Calculated properties

r²SCAN+U predicts that ferberite (FeWO4) (P2/c) has a heat of formation of -2.04 eV/atom. When it is measured, the formation enthalpy is -1155 kJ/mol (298 K). HSE06 hybrid DFT gives orthorhombic EuZnGeS4 (Fddd) a length of lattice vector a of 12.252 Å, a cell length b of 20.728 Å and a lattice constant c of 20.782 Å. Experimentally, it has a = 12.234, b = 20.398, c = 20.682 Å (296 K, diffraction, on the paper's own axes). RPBE gives B20 FeGe (P213) a V/N of 13.0 Å3/atom. In experiments on it, the volume is 12.89 Å³/atom (diffraction). r²SCAN+U gives FeV2O4 (Fd-3m) a total magnetic moment per atom of 0.00 μ_B/atom. Experimentally, FeV2O4 (Fd-3m) has a saturation moment per atom of 0.279 μB (spinel). DFT-LDA gives orthorhombic IrGe (Pnma) a heat of formation of -0.33 eV/atom. When it is measured, the formation enthalpy is -66.21 kJ/mol (direct synthesis calorimetry). HSE06 hybrid DFT gives monoclinic Na6Si3OS8 (P21/c) a heat of formation of -1.30 eV/atom. r²SCAN+U, harmonic predicts that inverse spinel NiFe2O4 (Imma) (remark: with Born charges and ε∞ in PBEsol+U) has an ω_max(Γ) with LO-TO splitting of 701 cm^-1. optB88-vdW gives A15 Nb3Au a total magnetic moment per atom of 0.00 μ_B/atom. revPBE+D3, Reuss's bound, as under hydrostatic pressure predicts that PdCrO2 delafossite has a bulk modulus of 157 GPa. AM05 predicts that pyrite-type OsS2 (Pa-3) has a length of lattice vector a of 5.591 Å. In experiments on it, a = 5.64 Å (C2 pyrite). HSEsol gives K (Im-3m) a G_iso of 1.35 GPa, an E_iso of 3.60 GPa, an isotropic transverse contraction ratio of 0.334, a stiffness matrix element C11 of 4.2 GPa, a stiffness matrix element C12 of 3.4 GPa and a stiffness matrix element C13 of 3.4 GPa. In experiments on K (Im-3m), the shear modulus is 1.3 GPa (bcc), the Young's modulus is 3.53 GPa (bcc), the Poisson's ratio is 0.35 (bcc, polycrystal, derived from measured elastic moduli), the C11 is 3.7 GPa (cubic, single crystal, 295 K) and the C12 is 3.15 GPa (bcc, single crystal, 295 K). r2SCAN meta-GGA predicts that sillenite-type Bi12TiO20 has a cohesive energy of 4.15 eV/atom.